First-principles data

crystal & space group & case & method & result & experiment \\
\hline
intermetallic ThRuIn$_{5}$ & P4/mmm & - & DFT (PBE) & E$_{f}$ -0.25 eV per atom & - \\
CuTlSb$_{2}$Te$_{4}$ & R$\bar{3}$m & temperature: 600 & PET-OMAD, anharmonic (SCPH), on a structure that the potential relaxed and DFT didn't & static frequency of the softest supercell mode at 600 K from SCPH with an MLIP 12 cm⁻¹; lowest cell-doubling ω$_{static}$ (SCPH, 600 K, MLIP) 12 cm⁻¹; static frequency of the lowest Γ-point optical phonon at 600 K from SCPH with a machine-learned potential 28 cm⁻¹; degree of anharmonicity at 600 K with zero-point vibrations included (SCPH, ML potential) 0.53; volume at 600 K from SCPH with a machine-learned potential 29.43 Å³/atom; MLIP-based SCPH lattice vibrational free energy at 600 K -266.5 meV atom⁻¹ & - \\
cubic BaSnO3 & Pm-3m & - & DFT (r2SCAN) & electron density-of-states effective mass 0.20 m_0; m*$_{e}$ along the lightest axis 0.20 m_0; m*$_{e}$ along the heaviest axis 0.20 m_0; vertical energy gap from the conduction band edge to the next band up 3.98 eV; hole density-of-states effective mass 6.43 m_0; hole effective mass in the lightest direction 1.94 m_0 & BaSnO3 (cubic perovskite, Pm-3m): electron mass = 0.19 m_e (film, 1.6e+19 carriers per cm³, n-type, at or below this carrier density) \\
FeSnSe2 & Pmmn & - & DFT (r2SCAN) & electron density-of-states effective mass 3.19 m_0; m*$_{e}$ along the lightest axis 2.45 m_0; m*$_{e}$ along the heaviest axis 23.45 m_0; vertical energy gap from the conduction band edge to the next band up 0.48 eV; hole density-of-states effective mass 0.94 m_0; hole effective mass in the lightest direction 0.11 m_0 & - \\
Li$_{2}$Rh$_{3}$B$_{2}$ (lithium rhodium boride) & Pbam & - & r2SCAN+rVV10 & E$_{f}$ -0.51 eV per atom & - \\
NbHfCN & P4/mmm & - & DFT (r2SCAN) & density 10.77 g cm⁻³; decomposition energy (negative if stable) 45 meV atom⁻¹; cohesive energy 7.54 eV per atom; DOS at the Fermi level 0.35 per eV per atom & - \\
In$_{5}$Te$_{6}$Cl$_{3}$ & Pm & - & r2SCAN+rVV10 & conduction-band effective mass 0.30 m_0 & - \\
LiBaCl$_{3}$ (lithium barium chloride) & Imma & - & PBE0 & calculated bandgap 6.82 eV & - \\
LaB$_{2}$C$_{2}$ & I4/mcm & - & r2SCAN, at 300 K with vibrations & mean atomic volume at T = 300 K (r²SCAN, lattice vibrations included) 11.74 Å³/atom & LaB2C2 (P4/mbm): volume = 11.55 Å³/atom (diffraction) \\
CsLiMgAs (cesium lithium magnesium arsenide) & P$\bar{3}$m1 & - & DFT (r2SCAN) & highest zone-centre vibrational wavenumber excluding the longitudinal-optical (LO) shift 397 cm⁻¹; frequency of the lowest-lying optical mode 22 cm⁻¹; in-phase vibration frequency of Cs and its periodic replicas 35 cm⁻¹ & - \\
Li$_{2}$NiSi (lithium nickel silicide) & P4/nmm & - & DFT (r2SCAN) & net magnetic moment μ 0.00 μB/atom & - \\
In$_{3}$AsSe$_{2}$I$_{2}$ & Imm2 & - & r2SCAN+rVV10 & electron density-of-states effective mass 0.19 m_0; m*$_{e}$ along the lightest axis 0.17 m_0; m*$_{e}$ along the heaviest axis 0.23 m_0; vertical energy gap from the conduction band edge to the next band up 1.41 eV; hole density-of-states effective mass 2.01 m_0; hole effective mass in the lightest direction 0.39 m_0 & - \\
ZrTe$_{3}$ (zirconium telluride) & P2$_{1}$/m & - & optB86b-vdW & E$_{f}$ -0.72 eV per atom & - \\
TaNbC$_{2}$ (tantalum niobium carbide) & P6$_{3}$/mmc & - & phonons alone in r2SCAN, at 300 K & electronic mean free path ℓ at T = 300 K calculated with r²SCAN 4.8 nm & - \\
michenerite (PdBiTe) & - & - & isotropic Eliashberg theory in PBEsol & isotropic Eliashberg T$_{c}$ 0.2 K & superconducting temperature = 1.2 K \\
KZnSb (potassium zinc antimonide) & P4/nmm & - & hybrid DFT (HSE06) & E$_{f}$ -0.44 eV per atom & - \\
intermetallic TiPtZn$_{2}$ & F$\bar{4}$3m & - & DFT (r2SCAN) & density 10.67 g cm⁻³; decomposition energy (negative if stable) 10 meV atom⁻¹; cohesive energy 3.93 eV per atom; DOS at the Fermi level 0.38 per eV per atom & - \\
TlCoTe$_{2}$ (thallium cobalt telluride) & P$\bar{3}$m1 & - & r2SCAN+rVV10 & calculated bandgap 0.00 eV & - \\
intermetallic SrMgPt & Pnma & - & DFT (r2SCAN) & density 7.07 g cm⁻³; decomposition energy (negative if stable) -35 meV atom⁻¹; cohesive energy 3.86 eV per atom; DOS at the Fermi level 0.31 per eV per atom & - \\
half-Heusler NiMgSb & - & - & r2SCAN, for the best-conducting or the mean polarisation & lowest plasmon excitation energy (polarization-averaged or polarized along the best-conducting direction) 2.11 eV & - \\
Sr$_{2}$PdH$_{6}$ (strontium palladium hydride) & Fm$\bar{3}$m & - & DFT (r2SCAN) & average volume per atom 12.2 Å³/atom & - \\
ThBeGe (thorium beryllium germanide) & P6$_{3}$/mmc & - & DFT (PBEsol) & square-wire resistivity ρ (w = 8 nm, T = 300 K) 43.0 uOhm cm & - \\
YF3 & Cmcm & - & DFT (r2SCAN) & density 5.24 g cm⁻³; decomposition energy (negative if stable) 67 meV atom⁻¹; cohesive energy 6.11 eV per atom & YF3 (Pnma): density = 5.07 g/cm³, cohesive energy = 6.14 eV per atom (heats of formation) \\
LaTh2NiSi & Amm2 & - & DFT (r2SCAN) & E$_{f}$ -0.45 eV per atom & - \\